Computed values

rev-vdW-DF2 gives Sn2Ge2SSe3 (space group No. 6) a m_h* (harmonic average over directions) of 0.322 m_e.
PW91 predicts that Al2O3 (space group R3m) has an atomic volume of 9.3 Å³ per atom. Experiment gives Al2O3 (R-3c) a volume of 8.47 Å³/atom (300 K, diffraction).
HSE06@PBE gives K3TaO8 (space group No. 121) ((001) in-plane biaxial strain of -0.75%) a computed E_g^dir of 5.777 eV.
HSE06 hybrid DFT gives a sheet of GeSe (-0.5% biaxial strain in its plane) a computed band-gap energy of 3.05 eV.
GGA-PBEsol predicts that TiZrSi2O8 (space group No. 119) has a heat of formation of -3.07 eV atom⁻¹.
r2SCAN meta-GGA gives MgZnO2 (space group R3m) an electron band mass of 0.29 m_e.
revTPSS gives Fe2Si (space group No. 194) (at a pressure of 6 GPa) a total magnetic moment per atom of 1.10 μB/atom.
GGA-PBEsol gives ZrSi2 (space group No. 70) a maximum distance from Zr to its first-shell neighbors of 2.960 Å.
GGA-PBEsol predicts that IrCoAl2 (space group P4/mmm) (-1% uniaxial strain along [110]) has a computed band-gap energy of 0.00 eV.
GGA-PBEsol predicts that sinoite (Si2N2O) ((001) in-plane biaxial strain of -2%) has an atomic volume of 11.6 Å³ per atom. Experimentally, unstrained Si2N2O (Cmc21) has a volume of 11.82 Å³/atom (diffraction).
DFT-LDA predicts that a 2D sheet of ordered Hf0.5Zr0.5S2 (biaxially strained in plane by +1%) has an ionisation energy of 6.59 eV.
MACE-MPA-0 (machine-learned potential) gives Ti2NiAl5 (space group P2) (remark: without LO-TO splitting) a highest phonon wavenumber at q = 0 (without LO–TO splitting) of 306 1/cm.
PBE+D3(BJ) gives LuGaAl2O6 (space group No. 12) an atomic volume of 11.7 Å³ per atom.
optB88-vdW gives K2Sr3La2O7 (space group No. 71) (+2.4% [100] uniaxial strain, lateral dimensions fixed) a computed E_g^dir of 2.119 eV.
GGA-PBE predicts that In2GaAlO6 (space group No. 146) (-2.4% strain applied along the [1-100] axis) (remark: doubtful) has a m_h* (harmonic average over directions) of 1.636 m_e.
DFT-LDA predicts that Al2InGaO6 (space group P-3m1) has an electron band mass of 0.29 m_e.
r2SCAN+D3(BJ) gives a 2D sheet of SbGaSe2Te an electronic DOS in a window of about ±0.2 eV centered on the Fermi energy of 0.282 states/eV per atom.
HSE06@PBE gives K2Hg3Ge2Se8 (space group No. 5) a computed band-gap energy of 1.71 eV.
PET-OMat-S (machine-learned potential) gives LiAgFe2O4 (space group No. 10) an atomic volume of 12.3 Å³ per atom.
GGA-PBEsol predicts that ordered Ge0.2Si0.8 (space group No. 160) has a lattice constant a of 3.872 Å, a c of 47.40 Å, a density of 2.994 g cm⁻³ and an avg. NN distance r_NN of 2.359 Å.
DFT-LDA predicts that FeIr3 (space group No. 221) (remark: doubtful) has a total magnetic moment per atom of 0.00 μB/atom.
PET-MAD-S 1.6 (machine-learned potential) predicts that BaCdF4 (space group No. 166) has an atomic volume of 16.2 Å³ per atom.
HSEsol predicts that Janus SnSSe (space group P3m1) has a computed E_g^dir of 1.950 eV.
GGA-PBE predicts that ScInGa2O6 (space group No. 164) (shear strain of +4.5% between the [0001] and [1-100] directions) has an avg. NN distance r_NN of 2.001 Å, a distance from oxygen to the closest atom in its first coordination shell of 1.933 Å and a maximum distance from O to its first-shell neighbors of 2.247 Å.